orthorhombic copper metagermanate, Ru-on-Ge substitution (RuGe), 12.5% Ru-doped | r2SCANh (remark: not the ground state) | calculated widest band gap in the vicinity of the Fermi level: 1.593 eV | calculated highest occupied to lowest unoccupied eigenvalue gap: 1.593 eV | net spin magnetic moment per cell: 8 Bohr magnetons | largest local spin magnetic moment μ_spin: 0.757 Bohr magnetons [expt.: undoped CuGeO3 (Pmma): optical gap = 3.5 eV (roughly, at an unstated temperature, from the absorption edge)]
delafossite CuAlO2 in R-3m | DD-RSH-CAM | calculated widest band gap in the vicinity of the Fermi level: 4.428 eV | calculated highest occupied to lowest unoccupied eigenvalue gap: 4.428 eV
Ba1 O3 Sr2 in Immm, #71, Ca-on-Ba substitution (CaBa), 11.1% Ca-doped | DFT (r2SCAN) | calculated widest band gap in the vicinity of the Fermi level: 2.956 eV | calculated highest occupied to lowest unoccupied eigenvalue gap: 2.956 eV
CaZn7O8 in P3m1, S substituting for O (site 1 of 4), 12.5% S | DFT (PBEsol) | calculated widest band gap in the vicinity of the Fermi level: 0.990 eV | calculated highest occupied to lowest unoccupied eigenvalue gap: 0.990 eV
gallium orthotantalate in I4₁md, #109, W-on-Ta substitution (WTa), substitution level 1/8 | RS-DDH (remark: doubtful) | calculated widest band gap in the vicinity of the Fermi level: 2.310 eV [expt.: undoped GaTaO4 (P2/c): band gap = 4.61 eV (powder, diffuse reflectance)]
Sc2GaAl3N6 in P4mm | hybrid DFT (HSE06) | calculated widest band gap in the vicinity of the Fermi level: 1.869 eV | calculated highest occupied to lowest unoccupied eigenvalue gap: 1.869 eV
Al4 Ga1 In2 P7 in Imm2, #44, neutral Al on the In site (AlIn), periodic cell with 28 atoms | DFT (r2SCAN) | calculated widest band gap in the vicinity of the Fermi level: 1.702 eV | calculated highest occupied to lowest unoccupied eigenvalue gap: 1.702 eV
Cs3 F6 Rh1 in R3̄, #148, neutral Rh self-interstitial (Rhᵢ), periodic cell with 30 atoms | BLYP | calculated widest band gap in the vicinity of the Fermi level: 0.250 eV | calculated highest occupied to lowest unoccupied eigenvalue gap: 0.250 eV
As3 Ga3 In1 Sb1 in P3m1, #156, Si-on-As substitution (SiAs) (next to 3 Ga and 1 In), substitution level 1/12 | hybrid DFT (HSE06) | calculated widest band gap in the vicinity of the Fermi level: 0.283 eV | calculated highest occupied to lowest unoccupied eigenvalue gap: 0.000 eV
Al5 Ga1 N4 P2 in Cm, #8, Ge-on-P substitution (GeP) (site 2 of 2), substitution level 1/8 | hybrid DFT (HSE06) (remark: doubtful: a missing or small moment may come from starting with too little spin, or none) | calculated widest band gap in the vicinity of the Fermi level: 0.363 eV | calculated highest occupied to lowest unoccupied eigenvalue gap: 0.000 eV | net spin magnetic moment per cell: 0.000 Bohr magnetons | largest local spin magnetic moment μ_spin: 0.000 Bohr magnetons
Ba1 Hf2 O6 Pb1 in Amm2, #38, neutral O vacancy (VO) (4-fold site), periodic cell with 40 atoms | hybrid DFT (HSE06) | calculated widest band gap in the vicinity of the Fermi level: 2.298 eV | calculated highest occupied to lowest unoccupied eigenvalue gap: 2.298 eV
Hf1 O6 Si2 in C2/c, #15, neutral Si on the Hf site (SiHf), periodic cell with 36 atoms | DSH+SOC | calculated widest band gap in the vicinity of the Fermi level: 9.086 eV | calculated highest occupied to lowest unoccupied eigenvalue gap: 9.086 eV